DFT results

[DFT (r2SCAN)] Br3 Cu2 Na1 [Cmcm, orthorhombic]: volume = 26 Å³ per atom
[DFT (PBE)] MnP-type FeP [Pnma, orthorhombic], under +3.38% shear between [010] and [001]: net magnetic moment = 0.0 μB per atom
[SevenNet-l3i5 (machine-learned potential)] Ga1 Ge1 V1 [Fdd2, orthorhombic]: bulk modulus = 152 GPa
[PET-OMAD-S (machine-learned potential)] altaite (PbTe), [001] axis strained uniaxially by -1%: energy relative to the unstrained cell = 1.285 meV/atom, uniaxial stress, positive in tension = -1.260 GPa
[DFT (r2SCAN)] ordered Ga0.5Al0.5N [P3m1, trigonal]: formation energy = -1.2 eV per atom
[MS2] C1 Fe1 O2 Sr1 [P4/mmm, tetragonal], without spin polarization (remark: doubtful: it includes the strain energy of another functional's geometry): energy relative to the ferromagnetic start = -89.23 meV per Fe atom
[DFT (r2SCAN)] Hf1 Si4 Ta1 Ti2 [Pmmm, orthorhombic], external pressure of 8 GPa: density of states within about 0.2 eV of the Fermi level = 0.511 states/eV per atom
[PBE+rVV10L] 2H-BaCoO3, (0001) plane strained biaxially by -1%: net magnetic moment = 0.2 μB per atom
[DFT (PBEsol)] cubic perovskite KNiF3: lattice constant a = 3.979 Å, density = 4.080 g/cm³, mean distance to the nearest neighbour = 2.154 Å [observed: a = 4.012 Å, density = 3.99 g/cm³ (perovskite)]
[PBE+D3(BJ)] gray selenium (Se): lattice constant a = 4.061 Å, lattice constant c = 5.133 Å, density = 5.367 g/cm³, mean distance to the nearest neighbour = 2.444 Å, shortest distance from Se to its first shell of neighbours = 2.444 Å, longest distance from Se to its first shell of neighbours = 2.444 Å [observed: a = 4.368, c = 4.958 Å (trigonal chain structure, x-ray diffraction), density = 4.81 g/cm³ (gray (metallic), hexagonal, 293 K)]
[PET-OMat-S (machine-learned potential)] Nb1 V2 W1 [Fm-3m, cubic]: shear modulus (Hill average) = 23.59 GPa, Young's modulus (Hill average) = 68.05 GPa, elastic constant C11 = 259.5 GPa, elastic constant C12 = 164.2 GPa, elastic constant C44 = 14.12 GPa, Poisson's ratio (Hill average) = 0.442
[PET-MAD-S 1.6 (machine-learned potential)] ordered Hf0.25Ti0.75O2 [Immm, orthorhombic], (001) plane strained biaxially by +3.6%: volume = 12 Å³ per atom